HSEsol predicts that Al<sub>7</sub>Zn<sub>16</sub>Ag<sub>7</sub>Tl<sub>2</sub>Te<sub>32</sub> (space group Cmm2, #35) has a volume per atom of 30 Å³ per atom. DFT (r2SCAN) gives CdSb2O6 (space group P42/mnm) a volume per atom of 12 Å³ per atom. r2SCAN+rVV10 predicts that Zn<sub>3</sub>Cd (space group P6<sub>3</sub>/mmc, #194) has a volume per atom of 16 Å³ per atom. DFT (r2SCAN) gives GaZn<sub>2</sub>PN<sub>4</sub> (space group Pmn2<sub>1</sub>, #31) a volume per atom of 11 Å³ per atom. r2SCAN+rVV10 predicts that VCs<sub>2</sub>Se<sub>3</sub> (space group C2/m, #12) has a volume per atom of 36 Å³ per atom. DFT (r2SCAN) predicts that Lu2Re3Al (space group P63/mmc) has a volume per atom of 18 Å³ per atom. hybrid DFT (HSE06) gives BeCd<sub>4</sub>S<sub>5</sub> (space group I-4, #82) a volume per atom of 23 Å³ per atom. r2SCANh gives Al<sub>15</sub>Ga<sub>16</sub>Si<sub>2</sub>As<sub>31</sub> (space group R3m, #160) a volume per atom of 23 Å³ per atom. r2SCAN+U predicts that TaCu<sub>16</sub>Gd<sub>7</sub>O<sub>32</sub> (space group P2, #3) has a volume per atom of 11 Å³ per atom. DFT (r2SCAN) predicts that AlSc<sub>5</sub>N<sub>6</sub> (space group C2/m, #12) has a volume per atom of 11 Å³ per atom. r2SCAN+rVV10 predicts that Cd2SbN3 (space group Cmc21) has a volume per atom of 16 Å³ per atom. HSEsol predicts that anti-Ruddlesden–Popper Ba4As2O (space group I4/mmm) has a volume per atom of 32 Å³ per atom. r2SCAN+rVV10 predicts that Cd<sub>35</sub>HgTe<sub>28</sub>Se<sub>8</sub> (space group P-4m2, #115) has a volume per atom of 33 Å³ per atom. DFT (r2SCAN) predicts that V<sub>7</sub>Sc<sub>3</sub>C<sub>8</sub> (space group I4/m, #87) has a volume per atom of 11 Å³ per atom. hybrid DFT (HSE06) predicts that GaNaSi<sub>2</sub>N<sub>4</sub> (space group I-4, #82) has a volume per atom of 11 Å³ per atom. r2SCANh predicts that BeBaSe<sub>2</sub> (space group I-42d, #122) has a volume per atom of 25 Å³ per atom. DFT (r2SCAN) gives AgSr<sub>4</sub>O<sub>6</sub> (space group P-1, #2) a volume per atom of 15 Å³ per atom. r2SCAN+rVV10 gives CuLaTeSe (space group P3m1, #156) a volume per atom of 28 Å³ per atom. DFT (r2SCAN) predicts that Ni<sub>4</sub>CoSc<sub>4</sub>Si (space group P4/m, #83) has a volume per atom of 15 Å³ per atom. DFT (r2SCAN) gives Pt3Ag2Au4 (space group Cm) a volume per atom of 17 Å³ per atom. DFT (r2SCAN) predicts that Pd<sub>5</sub>La<sub>2</sub>Si<sub>2</sub> (space group P4/mmm, #123) has a volume per atom of 19 Å³ per atom. DFT (r2SCAN) gives Tl4SnS3 (space group P4/ncc) a volume per atom of 29 Å³ per atom. In experiments on it, the volume is 27.26 Å³/atom (diffraction). DFT (r2SCAN) predicts that Cd<sub>2</sub>Hf<sub>3</sub>B<sub>4</sub> (space group P-3m1, #164) has a volume per atom of 14 Å³ per atom. DFT (PBEsol) gives Al<sub>2</sub>InNb (space group I4/mmm, #139) a volume per atom of 17 Å³ per atom.